Computed values

Formula; Space group; Case; observed; Theory; Remark; Result
calcium silver tantalum oxide Ca2Ag3TaO6; C2/m, #12; -; -; r2SCAN meta-GGA; -; magnetic moment 0.00 μB per atom
lanthanum thorium nitride La2Th3N5; I4/mmm, #139; (001) slab; -; r²SCAN+rVV10; -; surface energy σ 0.81 J m-2
cesium copper sulfide CsCu2S2; I4/mmm, #139; -; -; DFT (PBE); -; E_form -0.57 eV/atom
ZnMo3S4; P1; -; -; r²SCAN+rVV10; -; atomic volume 17.5 Å^3/atom
crystal of Cu2O grown at anion share 1 and a temperature of 650 °C, with lithium doping of 10^15.2 per cm³; -; -; -; r²SCAN; -; log10 of the compensating charge density in cm⁻³ 14.23
Zn2ScO2N; Cmcm, #63; -; -; HSE06+D3; -; magnetic moment 0.00 μB per atom
cesium platinum boride CsPt2B2; I4/mmm, #139; (101) slab; -; r²SCAN+rVV10; -; surface energy σ 0.56 J m-2
barium silver sulfide BaAg4S3; P-1, #2; -; -; r²SCAN+rVV10; -; "ρ_calc 6.00 g/cm³; cohesive energy (E_coh) 3.69 eV/atom"
zirconium copper arsenide ZrCu2As2; P-3m1, #164; (01-11) slab; -; learned potential, on a structure that it relaxed and DFT didn't; -; "E_ads(H) (MLIP relaxation and energy) 0.75 eV; CH3 adsorption energy from relaxation with a machine-learned potential 1.18 eV; adsorption energy difference E_ads(H) − E_ads(CH3) from MLIP relaxations -0.42 eV"
barium indium nitride Ba3InN; Pm-3m, #221; no spin; -; r²SCAN+rVV10; -; "ρ_calc 5.26 g/cm³; cohesive energy (E_coh) 3.36 eV/atom; DOS(E_F) 1.323 per eV per atom"
LaScO3; Imma; (100) surface; -; r2SCAN meta-GGA; -; surface energy σ 1.28 J m-2
Si: the Si(001) surface with 1 C and 2 H added, and 2 Si removed, structure 178420; -; -; -; PBEsol; -; energy referenced to the starting point 0.21 eV
NiAl (B2) at Al richness 0; -; -; -; PBE (five facets); -; "mean specific surface energy 1.57 J m-2; dominant facet fraction 99.6 %; surface stress (mean) 2.97 N/m"
SmAlO3 perovskite; -; -; volume 10.46 Å³/atom (diffraction); r2SCAN meta-GGA; -; atomic volume 10.4 Å^3/atom
Na2ZnSi2O6; Fdd2; ion: Mn2+; -; a hybrid's calculation of manganese's light (HSE06 ΔSCF on r²SCAN+U's structure, scaled to measurement); -; luminescence energy of divalent manganese 2.22 eV
Ge(111) terminated with 2/3 H and 1/3 Sb under −1% strain; -; -; -; LDA; counted from the hydrogen-terminated face; induced surface stress -0.249 N/m